GGA-PBEsol predicts that orthorhombic VNbO4 in No. 65 has an average volume per atom of 11 Å³/atom.
GGA-PBE predicts that Sr2SnTiO6 in I4/m has an average volume per atom of 13 Å³/atom.
GGA-PBEsol gives CaYb in Pmmn (-2.25% uniaxial strain along [100]) an average volume per atom of 38 Å³/atom.
rigid-ion Morse (force field) predicts that Ba2SrTi3O9 in P4/mmm (+1% uniaxial strain along [001]) has an average volume per atom of 13 Å³/atom.
MACE-MPA-0+D3(BJ) (machine-learned potential) predicts that LiH2N in Pccn has an average volume per atom of 7 Å³/atom. In experiments on LiH2N (I-4), the volume is 8.15 Å³/atom (diffraction).
GGA-PBEsol predicts that cubic K3LaI6 in No. 225 has an average volume per atom of 52 Å³/atom.
rev-vdW-DF2 gives hexagonal ordered Mo0.5W0.5Te2 in No. 187 an average volume per atom of 25 Å³/atom.
MACE-MPA-0 (machine-learned potential) predicts that orthorhombic CsNO in No. 38 (remark: doubtful: it relaxed to a cell whose proportions differ from the given one's by over 8%) has an average volume per atom of 25 Å³/atom.
PET-OMAD-S (machine-learned potential) gives ZrNb2MoN4 in P-3m1 (+1% biaxial strain in the (11-20) plane) an average volume per atom of 11 Å³/atom.
r²SCAN gives monoclinic AgAlSSe in No. 9 an average volume per atom of 23 Å³/atom.
GGA-PBE predicts that orthorhombic SrPbFe4O6 in No. 65 has an average volume per atom of 14 Å³/atom.
PET-MAD-S 1.6 (machine-learned potential) predicts that Al2NP in P4/mmm has an average volume per atom of 12 Å³/atom.
GGA-PBEsol predicts that TiMoCSn in Pmm2 has an average volume per atom of 17 Å³/atom.
PET-OMat-S+D3(BJ) (machine-learned potential) gives rhombohedral ordered Ga0.5Al0.5Sb in No. 160 an average volume per atom of 29 Å³/atom.
PBE+D3(BJ) gives hexagonal Ti3MoS8 in No. 187 (+0.8% axial strain in the [11-20] direction) an average volume per atom of 18 Å³/atom.
GGA-PBEsol predicts that rock-salt CdTe in Fm-3m (-0.5% biaxial strain in the (001) plane) has an average volume per atom of 27 Å³/atom. When unstrained CdTe (F-43m) is measured, the volume is 34.01 Å³/atom (diffraction).
GGA-PBEsol predicts that tetragonal ordered Cd0.5Hg0.5Se in No. 123 (P4/mmm starting geometry) has an average volume per atom of 23 Å³/atom.
SevenNet-0 (machine-learned potential) predicts that TiNbO4 in I-4m2 has an average volume per atom of 13 Å³/atom.
GGA-PBE predicts that B2 ruthenium monoaluminide in No. 221 ((001) plane strained biaxially by +1.5%) has an average volume per atom of 14 Å³/atom. In experiments on unstrained RuAl (Pm-3m), the volume is 13.39 Å³/atom (diffraction).
GGA-PBE gives hexagonal La7Pd3 in No. 186 an average volume per atom of 31 Å³/atom.
GGA-PBEsol gives monoclinic Nb3CrN4 in No. 12 (remark: not the ground state) an average volume per atom of 10 Å³/atom.
GGA-PBEsol predicts that rhombohedral ZrSiC2 in No. 160 ((0001) plane strained biaxially by +1.2%) has an average volume per atom of 13 Å³/atom.
GGA-PBEsol gives tetragonal NaAlGa in No. 129 an average volume per atom of 21 Å³/atom.
GFN1-xTB (tight binding) predicts that In6GaP7 in R3m has an average volume per atom of 26 Å³/atom.